Simulation summary

compound  symmetry  system  functional  remark  result  experimental value
Ta2O5 (tantalum oxide)  Pbam, orthorhombic  -  PBE0@PBE  -  theoretical widest gap near the Fermi level 5.511 eV; theoretical gap between filled and empty levels 5.511 eV  Ta2O5 (Amm2): band gap = 4.0 eV (powder, diffuse reflectance)
WO3  Pm-3m  neutral O vacancy, 32-atom cell  PBE  doubtful: the moment doesn't fit the electron count, so bands are partly filled on this k-mesh  theoretical widest gap near the Fermi level 0.494 eV; theoretical gap between filled and empty levels 0.000 eV  undoped WO3 (P21/c): band gap = 2.7 eV (indirect)
Ga3AlP3As  R3m, rhombohedral  neutral vacant As site, 32-atom cell  PBEsol+D3(BJ)  -  theoretical widest gap near the Fermi level 0.258 eV; theoretical gap between filled and empty levels 0.000 eV  -
Li3Bi  P63/mmc  neutral Bi vacancy, 24-atom cell  PBE+D4  doubtful: the moment doesn't fit the electron count, so bands are partly filled on this k-mesh  theoretical widest gap near the Fermi level 0.425 eV; theoretical gap between filled and empty levels 0.000 eV  undoped Li3Bi (Fm-3m): band gap = 0.7 eV (thermal gap)
ordered Zr0.5Ti0.5O2  Pnc2, orthorhombic  -  LDA  -  theoretical widest gap near the Fermi level 3.054 eV; theoretical gap between filled and empty levels 3.054 eV  Zr0.5Ti0.5O2 (alloy, Pbcn): band gap = 3.65 eV (diffuse reflectance at room temperature)
MgCdZn2S4 (magnesium cadmium zinc sulfide)  R3m, rhombohedral  Al dopant on a Zn site (site 2 of 2), 1 in 8  optB88-vdW  -  theoretical widest gap near the Fermi level 1.589 eV; theoretical gap between filled and empty levels 0.000 eV  -
PbSnSTe  R3m, rhombohedral  neutral vacant Te site, 28-atom cell  PBEsol  -  theoretical widest gap near the Fermi level 0.211 eV; theoretical gap between filled and empty levels 0.000 eV  -
ordered In0.5Al1.5O3  R3, rhombohedral  -  LDA  -  theoretical widest gap near the Fermi level 3.762 eV; theoretical gap between filled and empty levels 3.762 eV  -
wurtzite AlN  P63mc  -  PBE+D3  -  theoretical widest gap near the Fermi level 4.036 eV; theoretical gap between filled and empty levels 4.036 eV  band gap = 6.28 eV (wurtzite, 300 K)
ordered Ga0.5Al0.5As  P3m1, trigonal  Zn dopant on a Ga site (site 3 of 3), 1 in 9  r2SCAN  doubtful  theoretical widest gap near the Fermi level 1.291 eV  -
ordered In0.5Ga0.5N  R3m, rhombohedral  neutral vacant Ga site, 28-atom cell  revPBE  -  theoretical widest gap near the Fermi level 0.301 eV; theoretical gap between filled and empty levels 0.054 eV  In0.5Ga0.5N (alloy, wurtzite, P63mc): band gap = 1.75 eV (film, 295 K, optical absorption)
Bi3SbSTe5  P1, triclinic  -  PBE+D3(BJ)  -  theoretical widest gap near the Fermi level 0.285 eV; theoretical gap between filled and empty levels 0.285 eV  -
WSeTe  P-6m2, hexagonal  under -0.5% of biaxial strain in the (0001) plane  HSE06@PBE  -  theoretical widest gap near the Fermi level 1.079 eV; theoretical gap between filled and empty levels 1.079 eV  -
Mg6S3SeTe2  Pmm2, orthorhombic  neutral vacant Mg site (site 2 of 6), 24-atom cell  HSE06  -  theoretical widest gap near the Fermi level 2.159 eV; theoretical gap between filled and empty levels 0.000 eV; net spin moment of the cell 2 μB; largest spin moment on one atom 0.236 μB  -
InGaAlN3 (indium gallium aluminum nitride)  P3m1, trigonal  neutral native N interstitial, 36-atom cell  HSE06@PBE  -  theoretical widest gap near the Fermi level 1.642 eV; theoretical gap between filled and empty levels 1.642 eV; net spin moment of the cell 1 μB; largest spin moment on one atom 0.224 μB  -
Cu2Ga2S3Se  C2, monoclinic  -  PW91  -  theoretical widest gap near the Fermi level 0.624 eV; theoretical gap between filled and empty levels 0.624 eV  CuGaS1.5Se0.5 (alloy, I-42d): band gap = 2.29 eV (experimental value quoted from Samanta)
TiSiC2  P63mc, hexagonal  neutral vacant Ti site, 32-atom cell  HSE06  doubtful: the moment doesn't fit the electron count, so bands are partly filled on this k-mesh  theoretical widest gap near the Fermi level 0.283 eV; theoretical gap between filled and empty levels 0.000 eV; net spin moment of the cell 1.5 μB; largest spin moment on one atom 0.349 μB  -
K2SbNbO6  Pm  neutral H interstitial, 30-atom cell  PBEsol  -  theoretical widest gap near the Fermi level 0.518 eV; theoretical gap between filled and empty levels 0.000 eV  -
Al3PAs2  Imm2, orthorhombic  neutral vacant As site, 30-atom cell  PBE+D3  -  theoretical widest gap near the Fermi level 0.765 eV; theoretical gap between filled and empty levels 0.023 eV  -
BeCd3Zn2S6 (beryllium cadmium zinc sulfide)  P3m1, trigonal  neutral Xe at an interstitial site, 36-atom cell  PBE0@PBE  -  theoretical widest gap near the Fermi level 2.753 eV; theoretical gap between filled and empty levels 2.753 eV  -
Mo4SeS3Te4  -  isolated sheet  PBEsol  -  theoretical widest gap near the Fermi level 1.225 eV; theoretical gap between filled and empty levels 1.225 eV  -
rutile MnF2  P42/mnm, tetragonal  Fe dopant on a Mn site, 1 in 8  r2SCAN  -  theoretical widest gap near the Fermi level 1.306 eV; theoretical gap between filled and empty levels 1.191 eV  undoped MnF2 (rutile, P42/mnm): band gap = 9.0 eV
Cd3ZnSe3Te  P3m1  Cl substituting for Te, 1 in 4  revPBE  -  theoretical widest gap near the Fermi level 0.971 eV; theoretical gap between filled and empty levels 0.000 eV  -
W3MoS6Se2  Cm, monoclinic  neutral S antisite on the Se site (next to 3 W), 36-atom cell  PBE+D3(BJ)  -  theoretical widest gap near the Fermi level 0.827 eV; theoretical gap between filled and empty levels 0.827 eV  -